1. InGaS2 (P-3m1), +1.5% biaxial strain in the (0001) plane: PBE+D3(BJ) calculated energy gap 0.72 eV
2. ordered Mg0.5Cd0.5Cl2, 2D form: PBE+SOC calculated energy gap 4.36 eV
3. LuAgZnP2 (P3m1): HSE06@PBE calculated energy gap 1.02 eV
4. K2PdCl4 (P4/mmm), -0.75% isotropic strain within the (001) plane: HSE06@PBE calculated energy gap 3.00 eV [experiment: unstrained K2PdCl4 (P4/mmm): optical gap 1.83 eV (single crystal, 8 K, optical absorption)]
5. Hg2GeSe4 (I-4): mBJ calculated energy gap 1.18 eV [experiment: optical gap 1.17 eV (at an unstated temperature, by diffuse reflectance)]
6. ordered Hg0.5Cd0.5S (P63mc): B3PW91 calculated energy gap 1.35 eV
7. ordered Cd0.5Zn0.5Se (Cm): DFT-HSE06 calculated energy gap 1.81 eV [experiment: Cd0.5Zn0.5Se (alloy, F-43m): band gap 2.1 eV (experimental value quoted from Adachi's 2009 compilation)]
8. cubic CsSnI3: B3PW91 calculated energy gap 1.14 eV